Computed values

Compound & Space group & System & observed & Theory & Result \\
\hline
rocksalt ytterbium monoselenide & - & +2% biaxial strain in the (001) plane & - & GGA-PBEsol & density 8.303 g/cm³; strain normal to the (001) plane -0.405 % \\
CaF2-type cobalt disilicide & - & - & density = 4.94 g/cm³ (cubic, theoretical density), a = 5.376 Å (fluorite type) & GGA-PBE & density 4.934 g/cm³; mean distance to the nearest neighbour 2.326 Å; lattice constant a 5.371 Å; mean distance from the Co site to its 8 nearest neighbours 2.326 Å \\
sodium copper oxide NaCuO & I4/mmm & - & a = 8.861, c = 4.666 Å (diffraction) & r²SCAN & density 3.817 g/cm³; mean distance to the nearest neighbour 2.001 Å; lattice constant a 8.760 Å; lattice constant c 4.651 Å; mean distance from the Na site to its 4 nearest neighbours 2.342 Å \\
indium copper sulfide InCuS & Cmme & - & - & DFT-LDA & density 4.669 g/cm³; mean distance to the nearest neighbour 2.306 Å; lattice constant a 5.696 Å; lattice constant b 10.06 Å; lattice constant c 5.222 Å; mean distance from the S site to its 2 nearest neighbours 2.090 Å \\
CuSbS2 & R3m & - & CuSbS2 (chalcostibite, Pnma): density = 4.95 g/cm³ & GGA-PBE & density 4.607 g/cm³; mean distance to the nearest neighbour 2.385 Å; lattice constant a 3.797 Å; mean distance from the S site to its first shell of neighbours 2.262 Å \\
barium scandium hafnium oxide BaSc2HfO6 & P4/mmm & - & - & GGA-PBEsol & density 6.593 g/cm³; mean distance to the nearest neighbour 2.127 Å; lattice constant a 3.948 Å; lattice constant c 8.107 Å; mean distance from the Sc site to its 6 nearest neighbours 2.014 Å \\
NiPtAu2 intermetallic & P-6m2 & - & - & DFT-LDA & density 18.25 g/cm³; mean distance to the nearest neighbour 2.657 Å; lattice constant a 2.748 Å; lattice constant c 9.012 Å; mean distance from the Ni site to its 12 nearest neighbours 2.687 Å \\
HfSnS2Se2 & P3m1 & - & - & PBE+D3(BJ) & density 6.115 g/cm³; mean distance to the nearest neighbour 2.608 Å; lattice constant a 3.701 Å; lattice constant c 11.89 Å; mean distance from the Hf site to its 6 nearest neighbours 2.611 Å \\